{"formula": "BaSrHf2O6", "sg": "P4/mmm", "case": "+0.8% biaxial strain in the (110) plane", "xc": "DFT (PBEsol)", "elastic strain energy [meV/atom]": 1.736, "mean in-plane stress σ_∥ (positive = tensile) [GPa]": 2.669}
{"formula": "GaTaC2", "sg": "P3m1", "xc": "revPBE", "mean atomic volume [Å³/atom]": 14}
{"formula": "HfTi2IrSi4", "sg": "Pm", "case": "+3% biaxial strain in the (001) plane", "xc": "DFT (PBEsol)", "unit cell dimension a [Å]": 5.126, "unit-cell parameter b [Å]": 3.893, "c-axis length [Å]": 6.072, "D_calc [g/cc]": 7.935, "nearest-neighbor distance averaged over all atoms [Å]": 2.547, "shortest bond length from Ti to its first coordination sphere [Å]": 2.522}
{"formula": "NbW3S8", "sg": "Cm", "case": "-1% uniaxial strain along [010]", "xc": "DFT-LDA", "density of states N(E) averaged over approximately E_F ± 0.4 eV [states/eV per atom]": 0.309}
{"formula": "anatase (titanium dioxide)", "case": "+1% biaxial strain in the (110) plane, other dimensions held", "xc": "GFN1-xTB (tight binding)", "remark": "doubtful", "reciprocal of the direction-averaged inverse hole effective mass [m0]": 1.238, "lab value": "unstrained TiO2 (anatase, I41/amd): hole mass = 0.8 m_e"}
{"formula": "Ta2Nb2CN3", "sg": "P4/mmm", "case": "at 2 GPa", "xc": "r2SCAN meta-GGA", "calculated E_gap [eV]": 0.0}
{"formula": "C", "sg": "Fd-3m", "case": "+3.6% biaxial strain in the (001) plane, other dimensions held", "xc": "DFT (PBEsol)", "remark": "doubtful", "elastic strain energy [meV/atom]": 46.36}
{"formula": "Co3Fe", "sg": "Pm-3m", "xc": "DFT (PBEsol)", "magnetic moment per atom [Bohr magnetons per atom]": 1.8}
{"formula": "ordered In0.6Ga0.4P", "sg": "R3m", "xc": "PET-OMat-S (machine-learned potential)", "mean atomic volume [Å³/atom]": 24}
{"formula": "PZT 50/50", "sg": "P4mm", "case": "-3% biaxial strain in the (100) plane, other dimensions held", "xc": "GLLB-SC", "remark": "doubtful", "conduction-band effective mass [m0]": 0.47}
{"formula": "In7GaP4As4", "sg": "Pmm2", "xc": "DFT (PBE)", "mean atomic volume [Å³/atom]": 27}
{"formula": "CoNi4Al5", "sg": "P4/mmm", "case": "+1% uniaxial strain along [100]", "xc": "PET-MAD-S 1.6 (machine-learned potential)", "mean atomic volume [Å³/atom]": 12}
{"formula": "AuCoSn8", "sg": "C222", "xc": "PET-OMat-S (machine-learned potential)", "polycrystalline shear modulus in the Voigt-Reuss-Hill approximation [GPa]": 20.73, "modulus of elasticity (Hill average) [GPa]": 54.72}
{"formula": "gold(I) chloride", "case": "free-standing 2D crystal", "xc": "PBE+D3", "calculated minimum direct band gap [eV]": 2.161}
{"formula": "ordered Ge0.25Si0.75", "sg": "Cm", "case": "+1.5% uniaxial strain along [100], other dimensions held", "xc": "DFT-LDA", "conduction-band effective mass [m0]": 0.28}
{"formula": "CsBa2AsBr2", "sg": "P-6m2", "xc": "DFT (PBEsol)", "mean atomic volume [Å³/atom]": 40}
{"formula": "MgCo3O4", "sg": "P3m1", "xc": "PET-OMat-S (machine-learned potential)", "minimum optical phonon frequency ω_min at the Γ point (imaginary modes negative) [cm⁻¹]": 59.77}
{"formula": "GeSnS2Se2", "case": "sheet, -2.4% uniaxial strain along a shortest lattice vector", "xc": "DFT (PBEsol)", "electron affinity [eV]": 5.5}
{"formula": "ordered W0.75Mo0.25O3", "sg": "I4mm", "case": "+1.6% uniaxial strain along [001]", "xc": "r2SCAN meta-GGA", "calculated E_gap [eV]": 0.7}
{"formula": "theta-tantalum nitride", "sg": "P-6m2", "case": "+1.6% uniaxial strain along [1-100]", "xc": "vdW-DF", "mean atomic volume [Å³/atom]": 11, "lab value": "unstrained TaN (P-6m2): volume = 10.78 Å³/atom (diffraction)"}
{"formula": "PbBe2Ge2", "sg": "P4/nmm", "case": "+1.5% uniaxial strain along [100]", "xc": "DFT (PBEsol)", "calculated E_gap [eV]": 0.0}
{"formula": "gallium phosphide", "xc": "AM05", "mean atomic volume [Å³/atom]": 20, "lab value": "volume = 20.24 Å³/atom (diffraction)"}
{"formula": "ordered Hf0.25Ti0.75O2", "sg": "C222", "case": "at 8 GPa", "xc": "GFN1-xTB (tight binding)", "remark": "doubtful", "conduction-band effective mass [m0]": 1.03}
{"formula": "Ga2InHf2N5", "sg": "R-3m", "case": "on the lattice of Sc2InHf2N5", "xc": "r2SCAN meta-GGA", "calculated E_gap [eV]": 0.5}